First-principles data

We ran r2SCAN meta-GGA on NaBi5Nb4O18 in Cm and found that its computed lowest direct energy gap with spin–orbit effects is 3.13 eV. Experimentally, Na0.5Bi2.5Nb2O9 (alloy, Aurivillius, Cmc21) has an optical gap of 3.46 eV (ceramic, 298 K, Tauc-Lorentz gap, spectroscopic ellipsometry).
When NaAsTe2 in C2 is calculated with r2SCAN+rVV10, the computed lowest direct energy gap with spin–orbit effects is 0.82 eV.
We ran r2SCAN+rVV10 on CuIn5Te8 in P-42m and found that its computed lowest direct energy gap with spin–orbit effects is 0.50 eV. As measured, CuIn5Te8 (alloy, I-42m) has a band gap of 0.94 eV (UV-vis absorption).
When KPaGeO5 in C2/c is calculated with r2SCAN meta-GGA, the computed lowest direct energy gap with spin–orbit effects is 3.35 eV.
When La2AuAs2O in C2/m is calculated with r2SCAN meta-GGA, the computed lowest direct energy gap with spin–orbit effects is 0.25 eV.
When CsTaI6 in C2/c is calculated with r2SCAN+rVV10, the computed lowest direct energy gap with spin–orbit effects is 0.83 eV.
When Ra2OsH6 in Fm-3m is calculated with r2SCAN meta-GGA, the computed lowest direct energy gap with spin–orbit effects is 2.23 eV.
We ran r2SCAN+rVV10 on Cs2Hg2GeI4 in I4/mmm and found that its computed lowest direct energy gap with spin–orbit effects is 0.89 eV.
When Tl2InPaF8 in I-4m2 is calculated with r2SCAN meta-GGA, the computed lowest direct energy gap with spin–orbit effects is 2.39 eV.
When ordered Sr0.25Ca0.75HfO3 in Pm is calculated with r2SCAN meta-GGA, the computed lowest direct energy gap with spin–orbit effects is 4.89 eV.
When CuIrS2 in R-3m is calculated with r2SCAN meta-GGA, the computed lowest direct energy gap with spin–orbit effects is 1.44 eV.
When Cs4USe5 in I4 is calculated with r2SCAN+rVV10, the computed lowest direct energy gap with spin–orbit effects is 0.70 eV.
When BaLuCuTe2Se in Cmcm is calculated with r2SCAN+rVV10, the computed lowest direct energy gap with spin–orbit effects is 1.11 eV.
We ran r2SCAN+rVV10 on Cs2Li2HfPo4 in C222 and found that its computed lowest direct energy gap with spin–orbit effects is 1.76 eV.
When SrSn3Te4 in P4/mmm is calculated with r2SCAN+rVV10, the computed lowest direct energy gap with spin–orbit effects is 0.11 eV.
We ran r2SCAN+rVV10 on In2SnSe4 in P-42m and found that its computed lowest direct energy gap with spin–orbit effects is 1.13 eV.
We ran r2SCAN+rVV10 on Cs2SrSnCl6 in Fm-3m and found that its computed lowest direct energy gap with spin–orbit effects is 3.74 eV.
When Cs5TlBr6 in C2/m is calculated with r2SCAN+rVV10, the computed lowest direct energy gap with spin–orbit effects is 4.24 eV.
We ran r2SCAN meta-GGA on Hg2VO3(AsO4) in Cm and found that its computed lowest direct energy gap with spin–orbit effects is 2.55 eV.
We ran r2SCAN meta-GGA on YAuSnS3 in Pnma and found that its computed lowest direct energy gap with spin–orbit effects is 1.06 eV.
We ran r2SCAN+rVV10 on CsRbSnI4 in I4mm and found that its computed lowest direct energy gap with spin–orbit effects is 0.73 eV.
When KThP3O10 in P2_12_12_1 is calculated with r2SCAN meta-GGA, the computed lowest direct energy gap with spin–orbit effects is 5.69 eV.
When K3Sb(NO3)3F3 in Cmc2_1 is calculated with r2SCAN meta-GGA, the computed lowest direct energy gap with spin–orbit effects is 3.78 eV.
When Cs2PdPo2 in Immm is calculated with r2SCAN+rVV10, the computed lowest direct energy gap with spin–orbit effects is 1.04 eV.